Calculated properties

compound; space group; system; method; remark; result; experiment
Nb10C7; C2/m; -; r2SCAN meta-GGA; -; bulk modulus 236 GPa; -
Y3Pt2Ga9; Immm; (001) surface; r2SCAN meta-GGA; -; work function 3.89 eV; -
MoSi; P4/nmm; (103) facet; DFT (PBEsol); -; surface energy 2.75 J/m²; -
Co3Ir; Pm-3m; -; r2SCAN meta-GGA; -; "shear modulus 107 GPa; Young's modulus 277 GPa"; -
CsLaP2S6; P21/c; -; PBEsol ΔSCF, scaled to measurement; -; estimated energy of Ce³⁺'s lowest 4f-5d absorption 3.56 eV; -
Mg5Ni9P7; P-6; -; r2SCAN meta-GGA; −2.07 eV on another face; adsorption energy of F by r2SCAN -2.348 eV; -
AgCuHgSnTe4; I-4; (100) facet; RPBE; -; adsorption energy of H by RPBE 0.47 eV; -
CePd7Au4; P-1; (-121) facet; RPBE; -; surface energy 0.77 J/m²; -
Tl2BaO2; R-3m; -; HSE06 hybrid DFT; -; theoretical band gap 2.39 eV; -
BaIr2Zn2; I4/mmm; -; r2SCAN meta-GGA; -; formation energy -0.26 eV per atom; -
Ag2MgSiTe4; I-42m; -; HSE06 hybrid DFT; -; magnetic moment 0.00 μB per atom; -
Nb2Cu; I4/mmm; -; r2SCAN meta-GGA; -; "density 8.60 g/cm³; energy above competing phases 183 meV/atom; cohesive energy 5.41 eV/atom; states at Fermi level 0.64 per eV per atom"; -
Sc7V9O24; P1; (111) surface, on: cation; r²SCAN+U; with the H2O split; "adsorption energy of H2O on a metal or metalloid ion -1.73 eV; adsorption energy of H2O on a metal or metalloid ion less that of NH3 -0.71 eV"; -
Pt3Ge2; Cmcm; (110) facet; DFT (PBEsol); -; surface energy 1.14 J/m²; -
AgCuGa2O4; P-6m2; H_i defect; the study of a defect in DD-RSH-CAM (with r²SCAN's lattice and size correction); -; "defect's donor level by DD-RSH-CAM, below the conduction-band bottom 1.50 eV; defect's deepest level by DD-RSH-CAM, from the nearer band edge 0.81 eV; formation energy of interstitial H⁺ at the valence-band top, from H2 gas, by DD-RSH-CAM 0.94 eV"; -
La3Pt4Zn7; Immm; (010) surface; r2SCAN meta-GGA; -; surface energy 1.15 J/m²; -
TlBF4; Pnma; -; r²SCAN+rVV10; -; bulk modulus 26 GPa; bulk modulus = 16.8 GPa
ScHf3N; Pm-3m; -; r2SCAN meta-GGA; -; volume 18.4 Å³ per atom; -
Cu8Mg4Ge4Te15S; Cm; (311) surface; r2SCAN meta-GGA; -; surface energy 0.39 J/m²; -
Cu3POSe3; Cm; Si_Se defect; the study of a defect (r²SCAN, against HSE06's band edges); -; defect's formation energy in mid-gap, under the growth that favours it 5.39 eV; -
Ti4AlC3; P63/mmc; dilute-limit Pt incorporation; r2SCAN meta-GGA; -; "heat of solution of Pt -0.76 eV; heat of solution of Pt at saturation 1.37 eV; change of volume by one atom of Pt -1.8 Å³"; -
Sr2LaTa3O11; Imm2; -; the study of doping limits (r²SCAN, against HSE06's band edges); -; p-type doping limit above the valence-band top 2.25 eV; -
Li2Y2Zn15; R-3m; -; r2SCAN meta-GGA; -; "shear modulus 51 GPa; Young's modulus 126 GPa"; -
SrCo7B16O32; C2; -; r²SCAN+U; -; density 4.26 g/cm³; -
MgV4O8; Imm2; -; HSE06 hybrid DFT; -; formation energy -2.66 eV per atom; -
zinc-blende cadmium(II) selenide; -; treated as non-magnetic; r2SCAN meta-GGA; -; volume 28.8 Å³ per atom; CdSe (P63mc): volume = 28.05 Å³/atom (diffraction)
Cd5ZnO6; C2/m; -; DD-r²SCANH with spin-orbit coupling; -; excess of the least direct gap over the band gap by DD-r2SCANH 0.03 eV; -
ordered Cs0.5K0.5ClO4; P21/m; -; HSE06 hybrid DFT; -; theoretical least direct gap 7.73 eV; -
Cd2ZnO3; Imm2; -; r2SCAN meta-GGA; -; bulk modulus 119 GPa; -
low-cristobalite gallium(III) phosphate; -; -; SCAN; -; formation energy -2.30 eV per atom; GaPO4 (trigonal, P3121): formation enthalpy = -1413 kJ/mol
Mn3GaC; Pm-3m; -; r2SCAN meta-GGA; -; "density 6.50 g/cm³; energy above competing phases -5 meV/atom; cohesive energy 4.19 eV/atom; states at Fermi level 0.46 per eV per atom"; -
BiCoS; P213; -; r²SCAN+rVV10; -; bulk modulus 115 GPa; -